Calculated properties

At the LAK level, PbHgSeTe in R3m shows a computed smallest direct gap of 0.503 eV.
According to PBE, anatase (TiO$_2$) (at a pressure of 9 GPa) has a volume of 11 Å³/atom. When TiO2 (I41/amd) at ambient pressure is measured, the volume is 12.01 Å³/atom (diffraction).
At the PBE level, CrInO$_3$ in Pna2$_1$ (ferromagnetic (010) planes stacked antiferromagnetically) shows a computed smallest direct gap of 0.629 eV.
At the PBEsol level, V$_2$STe$_2$ in P$\bar{6}$m2 (+5.4% shear deformation between [1$\bar{1}$00] and [11$\bar{2}$0]) shows a net moment of 0.3 μB/atom.
According to PET-OMat-S (machine-learned potential), ordered Si$_{0.5}$Sn$_{0.5}$ in P6$_3$mc has an energy relative to the P-3m1 structure of -97.32 meV/atom.
At the PET-OMat-S (machine-learned potential) level, Al$_5$GaP$_3$Sb$_3$ in Cm (+1% uniaxial strain parallel to [010]) shows a volume of 25 Å³/atom.
At the GFN1-xTB (tight binding) level, Ge$_3$C in P$\bar{4}$m2 shows a bulk modulus of 98 GPa.
At the PBE level, Al$_3$GaZn$_2$O$_8$ in Cm shows a mean distance from the Ga site to its 6 nearest neighbours of 2.070 Å.